First-principles data

[LDA] CsO (space group Cmce), +0.75% uniaxial strain along [010]: V/N = 24.0 Å3/atom [experimental value: unstrained CsO (Immm): volume 26.11 Å³/atom (diffraction)]
[r2SCAN] ScPtPdIn (space group F-43m), -3.6% biaxial strain in the (111) plane: lattice parameter a = 6.463 Å, theoretical density = 11.39 g/cc, average nearest-neighbor distance ⟨dNN⟩ = 2.747 Å, distance from palladium to the closest atom in its first coordination shell = 2.742 Å, longest Pd–neighbour distance in the first coordination sphere = 2.962 Å, εzz (z normal to the (111) plane) = 3.701 %
[PBEsol] orthorhombic Bi₄Se₃O₄ (space group No. 38): lowest optical phonon frequency at Γ (imaginary shown as negative) = 39.91 cm⁻¹
[r2SCAN0] rhombohedral SrB₂PtO₆ (space group No. 148): theoretical direct gap Eg,dir = 5.300 eV
[r2SCAN+D3(BJ)] LuAlBr5Cl (space group P1): V/N = 29.3 Å3/atom
[PBEsol] wurtzite beryllium sulfide, -1% biaxial strain in the (0001) plane (remark: without LO-TO splitting): highest-frequency Γ mode without LO–TO splitting = 622 cm⁻¹
[GFN1-xTB (tight binding)] trigonal InAl₅As₃P₃ (space group No. 156), -2% biaxial strain in the (0001) plane: strain energy = 7.513 meV/atom, average in-plane stress (tensile positive) = -2.779 GPa
[PBEsol] tetragonal indium gallium aluminum antimonide (In₄GaAl₃Sb₈) (space group No. 119): V/N = 31.7 Å3/atom
[HSE06] NiSiO3 (space group R-3), on the lattice of NiGeO3: theoretical E_gap = 4.78 eV
[SevenNet-l3i5 (machine-learned potential)] rhombohedral Mg₂Zn₃Se₄Te (space group No. 160), -1.2% uniaxial strain along [1-100] (remark: without LO-TO splitting): highest-frequency Γ mode without LO–TO splitting = 298 cm⁻¹
[TM] orthorhombic intermetallic Fe₃Ga (space group No. 71), +2% uniaxial strain along [010]: total magnetic moment per atom = 1.78 μ_B/atom
[r2SCAN] trigonal MgZn₂SeTe₂ (space group No. 156), on the lattice of CdZn2SeTe2: average nearest-neighbor distance ⟨dNN⟩ = 2.592 Å, average Mg-site bond length (4 nearest neighbors) = 2.751 Å